Formula & Space group & experiment & Theory & Theoretical bandgap [eV] \\
\hline
AgBiI$_4$ & Imma, no. 74 & AgBiI4 (rudorffite, hexagonal setting, R-3m): band gap = 1.72 eV (powder, UV-vis diffuse reflectance) & HSE06 with spin-orbit coupling & 1.17 \\